When C7H5AtO2 [P21] is calculated with r2SCAN+rVV10, the E_f is -0.20 eV per atom. When SnHfS3Te [P3m1, no. 156] is calculated with vdW-DF3-opt2, the E_f is -0.96 eV per atom. When RhPd3 [Pmmn] is calculated with PBEsol, the E_f is 0.12 eV per atom. When CaMg3La2Pt4 [C222] is calculated with r2SCAN, the E_f is -0.92 eV per atom. We ran MACE-MPA-0 (machine-learned potential) on PbZr2KO6 [C2/c, no. 15] and found that its E_f is -2.58 eV per atom. When ZrAu8 [I4/mmm] is calculated with MACE-MPA-0 (machine-learned potential), the E_f is -0.20 eV per atom. We ran BEEF-vdW on HgInLaTe3 [Cmcm, no. 63] (remark: doubtful: it includes the strain energy of another functional's geometry) and found that its E_f is -0.73 eV per atom. We ran RPA@r2SCAN on CO2-III [Cmce, no. 64] and found that its E_f is -1.37 eV per atom. When Zr4MnPd3 [P4/mmm] is calculated with BEEF-vdW, the E_f is -0.48 eV per atom. When Zn5FeY [P4/mmm, no. 123] is calculated with HSE06 (remark: not the ground state), the E_f is -0.05 eV per atom. We ran TPSS on NiCo3 [P63/mmc, no. 194] and found that its E_f is -0.03 eV per atom. We ran PET-MAD-S 1.6 (machine-learned potential) on Al2Cu4Y [I4/mmm, no. 139] and found that its E_f is -0.38 eV per atom. When GaFeMnV [P-43m, no. 215] is calculated with LDA (remark: doubtful: it includes the strain energy of another functional's geometry), the E_f is -0.10 eV per atom. When Al3NiCoIrZr3 [P-62m, no. 189] is calculated with r2SCAN+rVV10 (remark: doubtful: it includes the strain energy of another functional's geometry), the E_f is -0.76 eV per atom. We ran r2SCAN+rVV10 on SnHf3S5Te3 [P3m1, no. 156] and found that its E_f is -1.23 eV per atom. When Ti2TaMo5 [P42/mmc] is calculated with MACE-MPA-0 (machine-learned potential), the E_f is -0.12 eV per atom. We ran r2SCAN on Mn7Pt [P-6m2, no. 187] (remark: doubtful: it includes the strain energy of another functional's geometry) and found that its E_f is 0.41 eV per atom. We ran PBEsol on NiRh4Zr3 [P4/mmm, no. 123] and found that its E_f is -0.61 eV per atom. We ran LDA on CrSiSe3 [R-3] (remark: doubtful: it includes the strain energy of another functional's geometry) and found that its E_f is -0.39 eV per atom. When TiNb5Co4Ni2 [Imm2] is calculated with TM (remark: doubtful: it includes the strain energy of another functional's geometry), the E_f is -0.15 eV per atom. When ordered GeS0.2Te0.8 [C2/m, no. 12] is calculated with PBEsol, the E_f is -0.11 eV per atom. We ran MACE-MPA-0 (machine-learned potential) on CoNiAs [F-43m] and found that its E_f is -0.19 eV per atom. We ran PET-OMat-S (machine-learned potential) on Zr5NbC2As2 [Amm2] and found that its E_f is -0.96 eV per atom. We ran r2SCAN+rVV10 on ScGa2YN4 [Pmm2] (remark: doubtful: it includes the strain energy of another functional's geometry) and found that its E_f is -1.14 eV per atom. We ran PBEsol on B2 ScRh [Pm-3m] and found that its E_f is -1.01 eV per atom. In the lab, it shows a formation enthalpy of -189 kJ/mol. When Au5AgCo [R3m, no. 160] (spins ferromagnetic) is calculated with PBEsol, the E_f is 0.08 eV per atom. When Ni4RhHf5 [P4/mmm, no. 123] is calculated with RPA@r2SCAN, the E_f is -0.47 eV per atom. When C16H4F6P2Se2 [P-1, no. 2] is calculated with rVV10 (remark: doubtful: the cell isn't fully relaxed), the E_f is -0.31 eV per atom. We ran r2SCAN on SnNiRhCeSb [P4/nmm, no. 129] (remark: doubtful: the cell isn't fully relaxed) and found that its E_f is -0.77 eV per atom. We ran optB88-vdW on NaLi2Rh3S6 [R-3] (remark: doubtful: it includes the strain energy of another functional's geometry) and found that its E_f is -0.94 eV per atom. We ran PBEsol on RuCoCe2Si2 [P-4m2, no. 115] and found that its E_f is -0.69 eV per atom. We ran PBEsol on InNi2Cu [I-4m2, no. 119] and found that its E_f is -0.05 eV per atom.